CS2 in Cmce / HSE06+D3 / computed band gap: 4.26 eV
gallium nickel silicide GaNi6Si in P4/mmm, tetragonal / MS0 / density of states within about 0.2 eV of the Fermi energy: 0.494 states/eV per atom / spin polarization near E_F: -53.61 % / largest local spin magnetic moment μ_spin: 0.318 μ_B
CdSc4Sb4Se in R3m, rhombohedral / PBEsol / E_f: -0.43 eV per atom
intermetallic TaW2Sn in Ama2, orthorhombic / SCAN / density of states within about 0.2 eV of the Fermi energy: 0.438 states/eV per atom
molybdenum digermanide (MoGe2) in P6222, hexagonal / PET-OMAD-S (machine-learned potential) / mean atomic volume: 14.8 Å^3/atom; vs measured: MoGe2 (Pnma): volume = 15.65 Å³/atom (diffraction)
niobium antimonide Nb3Sb2 in R-3m, rhombohedral, at 4 GPa / LDA+SOC / density of states within about 0.2 eV of the Fermi energy: 0.696 states/eV per atom
C5FeS5 in C2/c, at 2 GPa / rVV10 (remark: doubtful: two programs disagree under rVV10) / conduction-band effective mass: 2.39 mₑ
yttrium scandium aluminum carbide YSc2AlC in P4/mmm, tetragonal / vdW-DF2 (remark: without LO-TO splitting) / highest-frequency Γ mode without LO–TO splitting: 417 cm-1
ordered Ge0.5Sn0.5Se0.75Te0.25 in Amm2, orthorhombic / HSE06 (remark: doubtful: it includes the strain energy of another functional's geometry) / E_f: -0.19 eV per atom
Ti2N2S in P-3m1, trigonal / r2SCAN+D3(BJ) / computed band gap: 0.00 eV
Y4SnSbS2 in P2/m, monoclinic / PET-OMAD-S (machine-learned potential) / mean atomic volume: 24.4 Å^3/atom
Ni5Co2Sn in I4/mmm / PBEsol / density of states within about 0.2 eV of the Fermi energy: 1.016 states/eV per atom / spin polarization near E_F: -50.95 % / modulus of rigidity (Hill average): 87.46 GPa / polycrystalline Young's modulus (Hill): 229.6 GPa / C11: 283.9 GPa / C12: 160.4 GPa
SiBr3At in Pmn21, orthorhombic / PET-MAD-S 1.6+D3(BJ) (machine-learned potential) / bulk modulus K: 7 GPa
AgAlGeO4 in I-4, tetragonal, -2.4% (001) biaxial strain / PBEsol / mean atomic volume: 14.0 Å^3/atom
Hf3V2Se9Te in P3m1, trigonal / HSE06 / magnetization M: 0.17 μB per atom
Ti3Sn2S3Se7 in P3m1, trigonal / r2SCAN+rVV10 / mean atomic volume: 23.1 Å^3/atom